DFT results

When a (110) slab of GaP (gallium phosphide) (thickness t = 5.8 Å) is calculated with PBEsol+D3, the ionization energy is 5.38 eV. As measured, it has an ionisation energy of 6.01 eV ((110) face).